First-principles data

| Compound | Symmetry | System | Method | Mean atomic volume [Å³/atom] | observed |
|---|---|---|---|---|---|
| La2PdCuGe2 | P-6m2 | - | PBEsol | 21.9 | - |
| Zr3Zn | Pm-3n | - | r²SCAN | 20.6 | - |
| CuNiTe | F-43m, no. 216 | pressure: 5 GPa | TM | 15.4 | - |
| PtSr<sub>2</sub>Zn | Amm2, no. 38 | - | r²SCAN | 28.6 | - |
| PbCd5Te2S4 | P1 | - | PBEsol | 28.7 | - |
| HfMg<sub>2</sub>O<sub>4</sub> | Fd-3m, no. 227 | pressure: 16 GPa | PBEsol | 10.4 | - |
| Ca<sub>4</sub>PbTe<sub>5</sub> | I4/mmm, no. 139 | - | HSE06 | 33.0 | - |
| VMo3N4 | P-6m2 | - | rev-vdW-DF2 | 9.7 | - |
| CaHfNa<sub>2</sub>Te<sub>4</sub> | P2/m, no. 10 | biaxially strained by -2.4% in the (001) plane | HISS+SOC | 29.7 | - |
| RuZn<sub>3</sub> | Pmmm, no. 47 | - | optB86b-vdW | 13.9 | RuZn3 (I4/mmm): volume 13.80 Å³/atom (293 K, diffraction) |
| CdNi<sub>4</sub>Yb | F-43m, no. 216 | biaxially strained by -2% in the (111) plane | HSE06 | 13.9 | - |
| WZ InP | - | biaxially strained by -1.6% in the (11-20) plane | PBEsol | 24.8 | unstrained InP (F-43m): volume 25.03 Å³/atom (diffraction) |